DFT results

crystal & space group & system & experiment & theory & V/N [Å^3/atom] \\
\hline
γ-Si3N4 & Fd-3m & -0.8% biaxial strain in the (001) plane & unstrained Si3N4 (P63/m): volume = 10.40 Å³/atom (295 K, diffraction) & GFN1-xTB (tight binding) & 8.9 \\